DFT results

compound & symmetry & system & method & result & experimental value \\
\hline
LaSc$_3$As$_4$Se$_4$ & Pm, No. 6 & - & DFT-HSE06 & calculated VBM–CBM gap 0.38 eV & - \\
SrSnS$_3$ & Pm-3m, No. 221 & - & PBEsol+SOC & electronic DOS in a window of about ±0.2 eV centered on the Fermi energy 0.442 states/eV per atom & - \\
Mn6CN2 & P-31m & at 10 GPa & DFT-PBEsol & net magnetic moment μ 1.09 μ_B/atom & - \\
CuIn$_2$AsSe$_2$ & I-4m2, No. 119 & - & DFT-PBEsol & Hill shear modulus 23.36 GPa; modulus of elasticity (Hill average) 62.05 GPa; C11 100.0 GPa; C12 31.84 GPa; C13 50.08 GPa; C33 77.13 GPa & - \\
MnGaGe & P4/nmm, No. 129 & +2.4% biaxial strain in the (001) plane & PBEsol+DMFT & maximum long-time d-shell magnetic moment in the paramagnetic phase 1.854 Bohr magnetons; largest unscreened (instantaneous) d-shell local moment 2.555 Bohr magnetons & - \\
rhombohedral BiFeO$_3$ & - & +1% biaxial strain in the (11-20) plane & DFT-PBEsol & volume 12.2 A^3/atom & unstrained BiFeO3 (R3c): volume 12.40 Å³/atom (10 K, diffraction) \\
Rb$_3$SeO$_4$F & I4/mcm, No. 140 & - & DFT-HSE06 & calculated smallest direct gap 6.161 eV & - \\
C$_{17}$H$_{10}$N$_5$O$_8$Te$_4$ & P-1, No. 2 & - & r2SCAN+D3(BJ) & Hill shear modulus 4.71 GPa; modulus of elasticity (Hill average) 12.70 GPa; Voigt-Reuss-Hill Poisson ratio ν$_{VRH}$ 0.347 & - \\
SnTiSe$_4$ & P-42c, No. 112 & at 1.5 GPa & OFR2 & electronic DOS in a window of about ±0.4 eV centered on the Fermi energy 0.213 states/eV per atom & - \\
Pd$_4$NiAgSn$_2$ & P4/nmm, No. 129 & on the lattice of Pd4AgAuSn2 & DFT-r2SCAN & average nearest-neighbour interatomic distance 2.772 Å; mean bond length between the Ni site and its 8 nearest neighbours 2.738 Å & - \\
TiTaAl & P6$_3$/mmc, No. 194 & - & PET-OMAD-S (machine-learned potential) & C44 56.61 GPa; Voigt-Reuss-Hill Poisson ratio ν$_{VRH}$ 0.294; longitudinal sound velocity v$_l$ (polycrystalline) 5.067 km/s; polycrystalline transverse sound velocity 2.736 km/s; Debye temperature Θ$_D$ from the average sound velocity 358.3 K & - \\
Ba$_3$Ga$_3$Si$_2$SbO$_{14}$ & P321, No. 150 & - & r2SCAN0 & calculated VBM–CBM gap 6.49 eV & - \\